Formula; Space group; Functional; Remark; Result; experiment
A15 V₃Pb; -; LDA; -; density of states within about 0.2 eV of the Fermi level 1.559 states/eV per atom; -
tetragonal Si1 W3; P4₂/nbc; r2SCAN+SOC; doubtful: it includes the strain energy of another functional's geometry; formation energy -0.03 eV per atom; -
PbHfO3; P4mm; GGA-PBEsol; -; volume 14.0 Å³ per atom; PbHfO3 (Pbam): volume = 14.12 Å³/atom (diffraction)
rhombohedral As1 F1 Hg2; R3m; SevenNet-0 (machine-learned potential); doubtful: it relaxed to a cell whose proportions differ from the given one's by over 8%; formation energy -0.44 eV per atom; -
tetragonal ordered Ge₀.₂₅Si₀.₇₅O₂; P4̄m2; LAK; doubtful: it includes the strain energy of another functional's geometry; formation energy -2.67 eV per atom; -
cubic CsGeBr3; Pm-3m; r²SCAN; -; volume 33.8 Å³ per atom; -
tetragonal Ba1 Hf2 O6 Pb1; P4/mmm; TPSS; doubtful: it includes the strain energy of another functional's geometry; formation energy -3.03 eV per atom; -
cubic Cr1 Ga6 La1 Sc1; F4̄3m; PET-OMat-S (machine-learned potential); -; volume 19.0 Å³ per atom; -